Computed values

Crystal; Space group; Case; experiment; Functional; Remark; Net moment [μB/atom]
Pb2TiVO6; P4/mmm; -; -; r2SCAN meta-GGA; -; 0.10
WMo2VS8; P3m1; +1.5% biaxial strain in the (0001) plane; -; PBE+D3(BJ); -; 0.06
Mn2AsCl; P4mm; -; -; rev-vdW-DF2; not the ground state; 0.71
Fe5Ni; P-3m1; -; -; DFT (PBEsol); -; 2.23
VSn2PtS8; -; sheet, ε_biax = +0.8% in plane; -; DFT-LDA; -; 0.08
L10 FePt; P4/mmm; at 1.5 GPa; FePt (P4/mmm) at ambient pressure: net moment 1.7 μB/atom; r2SCAN meta-GGA; -; 1.77
CaCoV2O7; P2_1; -; -; PBE+U; -; 0.46
Cs2CuF6; Fm-3m; -; -; r2SCAN+D3(BJ); -; 0.11
RbFe2Bi2; I4/mmm; AFM, alternating (110) planes; -; DFT (PBEsol); -; 0.00
Na6Ti2CrF18; P321; -; -; r2SCAN meta-GGA; -; 0.07
PdNi; R-3m; -; -; rSCAN; -; 0.56
Cs2RbCrF6; Fm-3m; -; -; PBE+U; -; 0.30